Calculated properties

formula & space group & system & method & remark & result & measured \\
\hline
Cs$_{2}$SH$_{2}$Se & P4/m, No. 83 & - & r2SCAN+rVV10 & - & magnetic moment 0.0 μ_B/atom & - \\
tetragonal VLaO$_{4}$ & I4$_{1}$/amd, No. 141 & - & derived from the study of a defect (r2SCAN, against HSE06's band edges), and from the study of self-trapping (r2SCAN, with the carrier's self-interaction removed) & - & energy to replace an electron hole with H⁺ -1.77 eV & - \\
Ta$_{3}$Ga$_{3}$Pb$_{2}$Ba$_{4}$O$_{18}$ & Imm2, No. 44 & - & r2SCAN & - & magnetic moment 0.0 μ_B/atom & - \\
Y$_{2}$BaO$_{4}$ & Pmmn, No. 59 & - & HSE06 & - & calculated E$_{g}$^dir 5.06 eV & - \\
cubic CdF$_{2}$ (111) surface & - & - & r2SCAN & - & adsorption energy of CO calculated with this run's functional -0.29 eV; CO bond distance in the adsorbed state 1.123 Å & - \\
Mg2InO2(BO3) & Pbam & - & r2SCAN+rVV10 & - & heat of formation -2.7 eV per atom & - \\
Cr$_{4}$Fe$_{2}$O$_{15}$ (201) surface & C2, No. 5 & - & HSE06, as a correction to r2SCAN+U+rVV10 & - & ionization energy (HSE06) 9.39 eV; electron affinity (EA) from the HSE06 hybrid functional 6.49 eV & - \\
Zr2Ti5Al13 & P4/mmm & interstitial H & r2SCAN & - & binding energy of a single interstitial H atom 1.02 eV; change in cell volume induced by one extra hydrogen atom 0.1 Å^3; change in total cell magnetisation on addition of one hydrogen atom 0.12 μ_B & - \\
Sr$_{5}$NaGeSe$_{5}$ & P$\bar{4}$2m, No. 111 & - & r2SCAN & - & heat of formation -2.0 eV per atom & - \\
BeB$_{6}$C & C2/m, No. 12 & - & HSE06 & - & calculated band gap E$_{g}$ 1.4 eV & - \\
Mn2Fe2Rh5Hg3 & I-4m2 & - & r2SCAN & the magnetic order is undecided & maximum magnetic moment on an individual atom 3.78 μ_B; magnetization 0.00 T; Fermi-level spin polarization magnitude 0.00 %; ferromagnetic stabilization energy relative to the lowest competing magnetic order -1 meV per magnetic atom & - \\
ZnHg$_{3}$BaTe$_{5}$ & P2$_{1}$3, No. 198 & - & r2SCAN & - & magnetic moment 0.0 μ_B/atom & - \\
YSiTe$_{3}$ & R$\bar{3}$, No. 148 & - & DD-RSH-CAM with spin-orbit coupling & - & calculated band gap E$_{g}$ 1.5 eV & - \\
MgK$_{2}$Br$_{4}$ & Pbam, No. 55 & - & r2SCAN+rVV10 & - & calculated band gap E$_{g}$ 4.5 eV & - \\
ordered Mg$_{0.875}$Cd$_{0.0625}$Zn$_{0.0625}$O & P4/mmm, No. 123 & - & r2SCAN & - & theoretical density 4.17 g/cc; E$_{compound}$ − E$_{competing}$ phases 37 meV atom⁻¹; atomization energy per atom 4.99 eV per atom & - \\
OI-HfO$_{2}$ & - & - & HSE06 & - & cell volume per atom 11 A^3/atom & volume = 11.04 Å³/atom (diffraction) \\
Hf$_{3}$Lu$_{2}$ (010) surface & P2$_{1}$/m, No. 11 & - & r2SCAN & - & work function Φ 3.9 eV & - \\
perovskite HfBaS$_{3}$ & - & - & r2SCAN & - & compression modulus 80 GPa & - \\
SrLaCrGeO6 & F-43m & - & r2SCAN+rVV10, with faces that a learned potential relaxed and DFT didn't & - & 5 nm particle formation energy from slabs optimized with a machine learning potential rather than DFT -2.752 eV per atom & - \\
Si$_{5}$P$_{3}$H & R3m, No. 160 & - & r2SCAN & - & compression modulus 29 GPa & - \\
Be$_{13}$BCl$_{5}$F$_{24}$ & Cm, No. 8 & - & r2SCAN & - & cell volume per atom 14 A^3/atom & - \\
AlPd$_{2}$CsGe & P4/nmm, No. 129 & - & PBEsol & - & shear modulus 7 GPa; elastic modulus 16 GPa & - \\
Mn3Si & P42/n & - & r2SCAN & - & calculated band gap E$_{g}$ 0.0 eV & Mn3Si (Fm-3m): band gap = 0 eV (a metal, no gap) \\
K$_{2}$TiO$_{4}$ & C222$_{1}$, No. 20 & - & HSE06 & - & magnetic moment 0.0 μ_B/atom & - \\